First-principles data

PET-OMat-S (machine-learned potential) run on Fe3Ga2Si4 in Cmcm (remark: without LO-TO splitting) finished: maximum zone-center phonon frequency (no LO-TO splitting) = 434 1/cm
r2SCAN+rVV10 run on trigonal Se4Te2V2Zr in P3m1, AFM, alternating (10-10) planes finished: magnetic moment = 0.00 μB/atom
r²SCAN run on Sb5Se4 in I4/m finished: ρ = 5.655 g/cc, nearest-neighbor distance averaged over all atoms = 2.686 Å, cell parameter a = 12.20 Å, unit cell dimension c = 3.647 Å, mean distance between the Sb site and its first-shell neighbors = 3.325 Å
LDA run on orthorhombic CoCuRuTa in Pmmm finished: mean density of states in a window of roughly ±0.2 eV centred on EF = 0.959 states/eV per atom, ⟨vF⟩ = 2.316 10⁵ m/s, spin polarization ratio near the Fermi energy = -31.60 %, largest on-site spin moment = 0.339 μB
LAK run on CaIrO3-type GeMgO3 finished: computed band gap = 4.09 eV [expt.: GeMgO3 (Pbca): optical gap 5.68 eV (polycrystal, 295 K, diffuse reflectance)]
GGA-PBEsol run on monoclinic PtV5 in C2/m finished: formation energy = -0.30 eV/atom
LDA run on Mn8Sn in I4/mmm, +1% uniaxial strain along [001] finished: mean density of states in a window of roughly ±0.2 eV centred on EF = 1.192 states/eV per atom
MACE-MPA-0 (machine-learned potential) run on tetragonal Cu8IrNi2Ru in I4/mmm finished: volume per atom = 12.2 A^3/atom
HSE06+D3(BJ) run on trigonal NbS2Se4W2 in P3m1 finished: mean density of states in a window of roughly ±0.2 eV centred on EF = 0.257 states/eV per atom
r2SCAN+rVV10 run on Ge8SiC7 in P3m1 finished: cell parameter a = 2.922 Å, unit cell dimension c = 29.50 Å, ρ = 5.277 g/cc, nearest-neighbor distance averaged over all atoms = 1.891 Å, shortest Si–neighbor distance in the first coordination shell = 1.831 Å, maximum distance from Si to its first-shell neighbors = 1.831 Å
HSE run on CoCu2In3 in P-3m1 finished: mean density of states in a window of roughly ±0.2 eV centred on EF = 0.255 states/eV per atom
PET-OMat-S+D3(BJ) (machine-learned potential) run on tetragonal Ba2O6SnTi in P4/mmm, P4/mmm ordering, 67% unlike pairs finished: volume per atom = 13.6 A^3/atom
GGA-PBEsol run on Rb2MnF5 in P4/mmm, on the lattice of Cs2MnF5 (remark: doubtful: the gap is so narrow that the bands may be inverted) finished: hole conductivity effective mass (directional harmonic mean) = 1.622 m0
HSE run on orthorhombic Ag2HgS2Se2Si in Fmm2 finished: conduction-band effective mass = 0.16 m0
B3PW91 run on alpha-SrSiO3 in C2/c, +1.2% uniaxial strain along [010] finished: computed Eg (direct) = 6.803 eV
SevenNet-l3i5 (machine-learned potential) run on CdHg3Zn3Te7 in R3m finished: volume per atom = 33.6 A^3/atom